| Crystal | Symmetry | Case | Method | Remark | Result | experimental value |
|---|---|---|---|---|---|---|
| monoclinic Ca₃V₂O₈ | C2/m | - | HSE06 hybrid DFT | - | calculated band gap 5.1 eV | Ca3V2O8 (R3c): band gap 3.55 eV (powder, UV-vis diffuse reflectance) |
| ThNiAs2 | P4/nmm | - | r2SCAN meta-GGA | - | formation energy -1.0 eV/atom | - |
| HfO₂:Ti,Sr with a 3-fold V_O beside both dopants (Δμ(O) = −2 eV) | - | - | HSE06 hybrid DFT | Fermi level 2 eV below the conduction edge | formation energy 1.85 eV | - |
| tetragonal LaRuSi | P4/nmm | - | DFT (PBE) | - | density 6.85 g/cm³; energy above competing phases -42 meV/atom; cohesive energy 5.97 eV/atom; states at Fermi level 0.76 per eV per atom | - |
| Ti3Nb2Ge3 | I4/m | - | r2SCAN meta-GGA | - | magnetic moment 0.0 μB/atom | - |
| rhombohedral CsZrTe₂(10-14) slab | R-3m | - | r2SCAN+rVV10 | - | work function 2.6 eV | - |
| tetragonal BaScSn | I4/mmm | - | r2SCAN meta-GGA | - | volume 35 Å³/atom | - |
| monoclinic Al₄Hf₃S₁₂(001) slab | C2/m | - | r2SCAN+rVV10 | - | surface energy 0.1 J/m2 | - |
| Mg-MOF-74 with Mn substituted at 2 of the six metal sites and Cl on the linker rings | - | - | PBE-D4 | - | binding of PH3 74.6 kJ/mol; density 1.22 g/cm³; largest sphere that fits 9.97 Å; largest sphere that passes 8.5 Å | - |
| orthorhombic BaSr₂Al₂Si₂(001) slab | Immm | - | RPBE | - | barrier to splitting gaseous NH3 in RPBE 0.31 eV; barrier to splitting adsorbed NH3 in RPBE 0.80 eV; transition-state energy for splitting NH3 in RPBE 0.31 eV; adsorption energy of whole NH3 in RPBE -0.49 eV; energy of NH3's fragments side by side in RPBE -0.69 eV | - |
| orthorhombic PbSi₂O₅ | Pmn2₁ | - | r2SCAN+rVV10 | - | formation energy -2.6 eV/atom | - |
| cubic YbGeTe₂ | Fd-3m | - | r2SCAN+rVV10 | - | magnetic moment 0.0 μB/atom | - |
| Na5Sr2Sb3 | I4/mmm | - | r2SCAN meta-GGA | - | volume 30 Å³/atom | - |
| tetragonal Rb₂CF₆ | I-42m | - | HSE06 hybrid DFT | - | calculated least direct gap 6.95 eV | - |
| TiN on 2.75 nm HfO2 and 0.4 nm SiO2, cap plane with 2 Al, oxygen plane with 3 vacant, contact plane with 4 vacant | - | - | DFT (PBEsol) | - | work of separation 7.69 J/m² | - |
| tetragonal CsPtGe₂Sb | I4mm | - | r2SCAN+rVV10 | - | density 8.08 g/cm³; cohesive energy 3.85 eV/atom; states at Fermi level 0.381 per eV per atom | - |
| tetragonal Bi₂PoO₄Cl₂ | I4/mmm | - | r2SCAN+rVV10 | - | magnetic moment 0.0 μB/atom | - |
| orthorhombic YAlGe(130) slab | Cmcm | - | r2SCAN meta-GGA | - | work function 4.0 eV | - |
| monoclinic ordered WSe₁.₅S₀.₅(001) slab | P2₁/m | - | r2SCAN+rVV10 | - | surface energy 0.2 J/m2 | - |
| LuCuGe | Pnma | - | DFT (PBEsol) | - | density 10.10 g/cm³; states at Fermi level 0.26 per eV per atom | - |
| SrAl2S4 | P4/nbm | - | r2SCAN meta-GGA | - | magnetic moment 0.0 μB/atom | - |
| monoclinic Be₇Te₅Se₂ | P2₁ | - | HSE06 hybrid DFT | - | volume 21 Å³/atom | - |
| tetragonal LaOBr | P4/nmm | - | DD-r2SCANH with spin-orbit coupling | - | excess of the least direct gap over the band gap by DD-r2SCANH 0.00 eV | - |
| tetragonal Pt₂B₂N(100) slab | I4/mmm | - | DFT (PBE) | - | work function 5.1 eV | - |
| wz-Al₂GaInN₄ (thickness t = 2.6 µm, doping N = 1 × 10¹⁶ cm⁻³) | - | - | DFT (PBEsol) | - | energy above the binaries 67.5 meV per atom | - |
| monoclinic MgIn₂O₂Cl₄ | C2/m | start: r²SCAN | GW (G0W0@r2SCAN) | - | calculated band gap 5.6 eV | - |
| orthorhombic KVTeO₆ | Ima2 | - | r2SCAN+U | - | formation energy -1.9 eV/atom | - |
| orthorhombic CrB(010) slab | Cmcm | no spin | DFT (PBE) | - | surface energy 3.3 J/m2 | - |
| HgAlP3O9 | P-6c2 | - | r2SCAN meta-GGA | - | calculated band gap 3.9 eV | - |
| Si: silicon with 1 As added and 2 Si removed, structure 9cf635 | - | - | PBEsol | - | energy from the start -0.69 eV | - |
| orthorhombic SrBr₂ | Pnma | - | r2SCAN+rVV10 | - | density 4.57 g/cm³; energy above competing phases -829 meV/atom; cohesive energy 4.06 eV/atom | SrBr2 (P4/n): density 4.22 g/cm³ (288 to 298 K), cohesive energy 263.6 kcal/mol |
| trigonal Ba₄PdPt₃ | P-3m1 | - | r2SCAN meta-GGA | - | volume 31 Å³/atom | - |